alpha-Bi2O3 in P21/c / r2SCAN, quasi-harmonic to first order / αV/3 at 300 K (r2SCAN): 9.3 ppm/°C / r²SCAN mean coefficient of linear thermal expansion (CLTE) between 300 and 1000 K: 9.3 ppm/°C / average Grüneisen parameter at 300 K (r2SCAN): 0.64 / thermal pressure coefficient αK_T at 300 K calculated with r²SCAN: 1.36 MPa/K; vs measured: linear thermal expansion coefficient 11 10⁻⁶/K (powder, 295 to 1003 K, high-temperature X-ray diffraction)
Na5Nd3Bi2O10 in #2 / r2SCAN+rVV10, quasi-harmonic to first order / αV/3 at 300 K (r2SCAN): 8.3 ppm/°C / r²SCAN mean coefficient of linear thermal expansion (CLTE) between 300 and 1000 K: 8.8 ppm/°C / average Grüneisen parameter at 300 K (r2SCAN): 0.58 / thermal pressure coefficient αK_T at 300 K calculated with r²SCAN: 1.37 MPa/K
RaAc2O4 in #227 / r2SCAN, quasi-harmonic to first order / αV/3 at 300 K (r2SCAN): 6.5 ppm/°C / r²SCAN mean coefficient of linear thermal expansion (CLTE) between 300 and 1000 K: 7.2 ppm/°C / average Grüneisen parameter at 300 K (r2SCAN): 0.98 / thermal pressure coefficient αK_T at 300 K calculated with r²SCAN: 1.58 MPa/K
BeSiN2 in #115 / r2SCAN, quasi-harmonic to first order / αV/3 at 300 K (r2SCAN): 3.1 ppm/°C / r²SCAN mean coefficient of linear thermal expansion (CLTE) between 300 and 1000 K: 5.4 ppm/°C / average Grüneisen parameter at 300 K (r2SCAN): 0.88 / thermal pressure coefficient αK_T at 300 K calculated with r²SCAN: 2.21 MPa/K
Mg5Ni3O8 in #139 / r2SCAN, quasi-harmonic to first order / αV/3 at 300 K (r2SCAN): 10.2 ppm/°C / r²SCAN mean coefficient of linear thermal expansion (CLTE) between 300 and 1000 K: 12.2 ppm/°C / average Grüneisen parameter at 300 K (r2SCAN): 1.59 / thermal pressure coefficient αK_T at 300 K calculated with r²SCAN: 5.47 MPa/K
Sr8CoBi3N3 in #123 / r2SCAN+rVV10, quasi-harmonic to first order / αV/3 at 300 K (r2SCAN): 13.3 ppm/°C / r²SCAN mean coefficient of linear thermal expansion (CLTE) between 300 and 1000 K: 13.8 ppm/°C / average Grüneisen parameter at 300 K (r2SCAN): 1.29 / thermal pressure coefficient αK_T at 300 K calculated with r²SCAN: 1.88 MPa/K
Mg2NbN3 in #9 / r2SCAN, quasi-harmonic to first order / αV/3 at 300 K (r2SCAN): 8.6 ppm/°C / r²SCAN mean coefficient of linear thermal expansion (CLTE) between 300 and 1000 K: 10.2 ppm/°C / average Grüneisen parameter at 300 K (r2SCAN): 1.39 / thermal pressure coefficient αK_T at 300 K calculated with r²SCAN: 3.99 MPa/K